formula & space group & case & theory & remark & result & measured \\
\hline
GaIn2 & I4/mmm & - & PBE & - & density of states within about 0.2 eV of the Fermi level 0.395 states/eV per atom & - \\
α-quartz silica & - & -1% biaxial strain in the (0001) plane & BKS (force field) & without LO-TO splitting & top optical phonon 1229 cm-1 & unstrained SiO2 (P3221): highest zone-centre phonon = 1157 cm⁻¹ (1.5 K, infrared reflectivity fit) \\
monoclinic sodium hydroxide & P2$_1$/m & +2.25% biaxial strain in the (010) plane, other dimensions held & HSE06@PBE & - & calculated band gap 4.66 eV & - \\
cubic Co$_3$NiFe$_4$ & Im$\bar{3}$m & - & r2SCAN & - & calculated band gap 0.00 eV & - \\
orthorhombic germanium telluride & Pnma & - & rev-vdW-DF2 & - & shear modulus (Hill average) 25.84 GPa; Young's modulus (Hill average) 59.60 GPa; Poisson's ratio (Hill average) 0.153 & GeTe (R3m): shear modulus = 20 GPa (resonant ultrasound spectroscopy at room temperature); GeTe (rhombohedral, R3m): Young's modulus = 58.5 GPa (ceramic, 300 K, derived from ultrasonic sound velocities), Poisson's ratio = 0.25 (ceramic, 300 K, derived from ultrasonic sound velocities) \\
trigonal Ti$_5$NbN$_6$ & P$\bar{3}$m1 & +2.25% uniaxial strain along [1-100] & r2SCAN & - & mean transverse strain -0.567 % & - \\
marcasite FeS2 & Pnnm & +1.6% uniaxial strain along [001] & PBEsol & - & calculated smallest direct gap 1.160 eV & - \\
Pb2Se2VO8Cl & P21 & +1.5% shear strain between [010] and [100] & PBEsol & - & hole mass (harmonic mean over directions) 4.036 m_e; energy relative to the unstrained cell 0.337 meV/atom; shear stress 0.460 GPa & - \\
tetragonal ScGaAlN$_3$ & I4mm & -3% uniaxial strain along [110] & MACE-MPA-0 (machine-learned potential) & - & energy relative to the unstrained cell 6.328 meV/atom; uniaxial stress, positive in tension -6.789 GPa & - \\
MoSSe & - & two-dimensional structure, +1.6% uniaxial strain in its plane, at right angles to a shortest lattice vector, other dimensions held & MACE-MPA-0 (machine-learned potential) & - & energy relative to the unstrained cell 3.145 meV/atom; uniaxial stress, positive in tension 1.995 N/m & - \\
Ga2AlBN4 & Cm & - & r2SCAN & - & hole mass (harmonic mean over directions) 0.719 m_e & - \\
Sr2ZrNbO6 & P4/mmm & - & r2SCAN+rVV10 & - & energy of formation -3.36 eV/atom & - \\
trigonal Ga$_2$AlP$_2$As & P3m1 & - & GFN1-xTB (tight binding) & - & volume 22.3 Å³/atom & - \\
Mg2CdZn3O6 & P3m1 & - & PBEsol & - & calculated band gap 1.32 eV & - \\
alpha-V2O5 & Pmmn & +3% biaxial strain in the (100) plane & SevenNet-0 (machine-learned potential) & doubtful: it relaxed to a cell whose proportions differ from the given one's by over 8% & volume 15.1 Å³/atom & unstrained V2O5 (Pmmn): volume = 12.91 Å³/atom (diffraction) \\
tetragonal NaO$_4$I & I4$_1$/a & +1.2% uniaxial strain along [110] & CHGNet 0.3.0 (machine-learned potential) & - & lowest optical phonon at the zone centre (negative if imaginary) 68.16 cm⁻¹ & - \\